[EAM (force field)] L12 Pt3Ag, uniaxial strain ∥ [110]: +1%: volume = 15.1 Å³/atom; vs lab value: unstrained Pt3Ag (Pm-3m): volume = 14.83 Å³/atom (diffraction)
[WC] Ba5LiZn4 in P4/mmm, #123: density of states within about 0.2 eV of the Fermi level = 0.786 states/eV per atom
[MACE-MPA-0 (machine-learned potential)] Ti2CrAg in P4/mmm, #123, cell parameters taken from Zr2CrAg (remark: doubtful: it relaxed to a cell whose proportions differ from the given one's by over 8%): elastic constant C44 = 17.16 GPa, Poisson's ratio (Hill average) = 0.266, longitudinal speed of sound in a polycrystal = 3.415 km/s, transverse speed of sound in a polycrystal = 1.928 km/s, elastic Debye temperature = 240.0 K
[PET-MAD-S 1.6 (machine-learned potential)] Pd6AuPt in P4/mmm, #123 (remark: without LO-TO splitting): top optical phonon = 208 cm-1
[HSE06+D3] As2Se3 in C2/m, #12, uniaxial strain ∥ [010]: +1%: longest distance from Se to its first shell of neighbours = 2.855 Å, mean transverse strain = -0.416 %
[DFT (LDA)] AlNiO3 in R3c, #161: density of states within about 0.2 eV of the Fermi level = 0.376 states/eV per atom, spin polarisation near the Fermi level = 22.85 %, largest spin moment on one atom = 0.633 μB
[DD-PBE0] Sr2MgH6 in P-3m1, #164: calculated smallest direct gap = 4.543 eV
[PET-OMat-S (machine-learned potential)] Dy2Pt5Si2 in P4/mmm, #123: shear modulus (Hill average) = 53.38 GPa, Young's modulus (Hill average) = 143.7 GPa, elastic constant C11 = 203.9 GPa, elastic constant C12 = 102.6 GPa, elastic constant C13 = 142.7 GPa, elastic constant C33 = 246.2 GPa
[DFT (r2SCAN)] Ti4Al2CN in P-31m, #162, under 5 GPa pressure: density of states within about 0.4 eV of the Fermi level = 0.401 states/eV per atom
[PBEsol+DMFT] Li2MnCl4 in I-42m, #121: largest lasting moment of a d shell in the paramagnet = 4.841 μB, largest instantaneous moment of a d shell = 4.857 μB
[PBE+U] Sr2Ca2Cr3O10 in I4/mmm, #139: net moment = 0.35 μB/atom
[rev-vdW-DF2] ordered In0.75Ga0.25Se in R3m, #160, -1% equibiaxial strain in (0001): mean electron mass = 0.07 m_e